Simulation summary

W2AlLiO8 (No. 164); r2SCAN; atomic volume 12.6 Å3/atom
Sn2Nb5V (No. 115); PBEsol; atomic volume 17.6 Å3/atom
BiCu2Ba2As (No. 187); PBEsol; atomic volume 26.9 Å3/atom
In2Ni5 (No. 66), -1.5% (001) biaxial strain; PBEsol; atomic volume 12.9 Å3/atom
C7H4BrNSe (No. 4); r²SCAN+D3(BJ); atomic volume 12.9 Å3/atom
ScAs (No. 194); r2SCAN; atomic volume 21.2 Å3/atom [lab value: ScAs (Fm-3m): volume 20.39 Å³/atom (diffraction)]
Cu2Rh5 (No. 71); r2SCAN; atomic volume 13.2 Å3/atom
CrIr2 (C2/m); PBEsol; atomic volume 13.1 Å3/atom
ordered Ba0.5Sr0.5PF5 (No. 44); PBEsol (remark: doubtful: it relaxed to a cell whose proportions differ from the given one's by over 8%); atomic volume 16.4 Å3/atom
ordered SrTa0.5Nb0.5NO2 (No. 103); HSE06; atomic volume 13.3 Å3/atom
Rh2Al3 (Fddd); PET-OMAD-S (machine-learned potential); atomic volume 13.9 Å3/atom
SnGeSe2 (P21/m); rev-vdW-DF2; atomic volume 25.5 Å3/atom
AlNiPdHf (No. 164); r2SCAN; atomic volume 15.5 Å3/atom
Al2Te3 (I41md); HSE06; atomic volume 35.8 Å3/atom
WSeS (No. 12), 65% unlike-species pairs, C2/m ordering; r²SCAN+D3(BJ); atomic volume 19.3 Å3/atom
ordered Al0.5Ga1.5O3 (No. 146), +2% (0001) biaxial strain; CHGNet 0.3.0 (machine-learned potential); atomic volume 9.9 Å3/atom